Calculated properties

Sn3S4Se2 (No. 156) ((0001) plane strained biaxially by +3.6%) was studied in MACE-MPA-0+D3(BJ) (machine-learned potential), where its volume equals 24.6 Å³/atom.

Si (Ia-3) was studied in GFN1-xTB (tight binding), where its volume equals 20.2 Å³/atom. Experiment gives Si (Ia-3) a volume of 18.26 Å³/atom (diffraction).

Within PBE, Cu2NiSn (No. 6) (uniaxial strain ε = -0.5% along [100]) is found to have a volume of 14.2 Å³/atom. When unstrained Cu2NiSn (Fm-3m) is measured, the volume is 13.26 Å³/atom (diffraction).

Within MACE-MPA-0 (machine-learned potential), La2LuYO6 (No. 6) is found to have a volume of 14.9 Å³/atom.

zinc-blende aluminum arsenide (No. 216) ((110) plane strained biaxially by -3%) was studied in r²SCAN, where its volume equals 22.0 Å³/atom. When unstrained AlAs (F-43m) is measured, the volume is 22.67 Å³/atom (diffraction).

Within PBE, Hg2AuBi (No. 216) (under 1.5 GPa) is found to have a volume of 24.1 Å³/atom.

Within PBE+D3(BJ), BiSbSe3 (No. 8) is found to have a volume of 27.3 Å³/atom.

HgSnCO (R3m) was studied in MACE-MPA-0 (machine-learned potential), where its volume equals 17.1 Å³/atom.

Within rigid-ion Morse (force field), zinc metasilicate (ZnSiO3) (No. 155) ((0001) plane strained biaxially by -1%) is found to have a volume of 8.8 Å³/atom. In the lab, unstrained ZnSiO3 (C2/c) shows a volume of 11.05 Å³/atom (diffraction).

Within PBEsol, CuInW2O8 (No. 15) ((100) plane strained biaxially by -2.4%) is found to have a volume of 11.3 Å³/atom. When unstrained CuInW2O8 (C2/c) is measured, the volume is 11.68 Å³/atom (diffraction).

HfTaSi4 (No. 22) was studied in PBE, where its volume equals 15.4 Å³/atom.

Zr6Co7Al16 (Fm-3m) was studied in PET-MAD-S 1.6 (machine-learned potential), where its volume equals 14.8 Å³/atom.

B4N3P (Imm2) was studied in PBE+D4, where its volume equals 10.4 Å³/atom.

Fe2CoPd (No. 65) was studied in PET-OMat-S (machine-learned potential), where its volume equals 12.7 Å³/atom.

Within PBEsol, half-Heusler yttrium palladium bismuthide (No. 216) is found to have a volume of 24.3 Å³/atom.

Within MACE-MPA-0 (machine-learned potential), In2Al3BN6 (No. 156) is found to have a volume of 11.5 Å³/atom.

Within MACE-MPA-0 (machine-learned potential), PbFeZr2O6 (No. 123) is found to have a volume of 14.6 Å³/atom.

Within SevenNet-0 (machine-learned potential), Zr3O (R32) is found to have a volume of 18.3 Å³/atom. In experiments on Zr3O (R-3c), the volume is 17.83 Å³/atom (diffraction).

InGa5N6 (No. 156) ((0001) plane strained biaxially by +1.5%) was studied in PBEsol, where its volume equals 12.3 Å³/atom.

GaAlP2 (No. 26) was studied in MACE-MPA-0 (machine-learned potential), where its volume equals 20.9 Å³/atom.

Mo3ZrNb2N6 (No. 156) was studied in PBEsol, where its volume equals 10.5 Å³/atom.

Mg4TeSe3 (P-43m) was studied in PBEsol, where its volume equals 27.9 Å³/atom.

Within PBEsol, HfZrTi2S8 (Pmm2) is found to have a volume of 21.1 Å³/atom.

SrCaCr2O5 (No. 47) was studied in PBEsol (remark: not the ground state), where its volume equals 11.8 Å³/atom.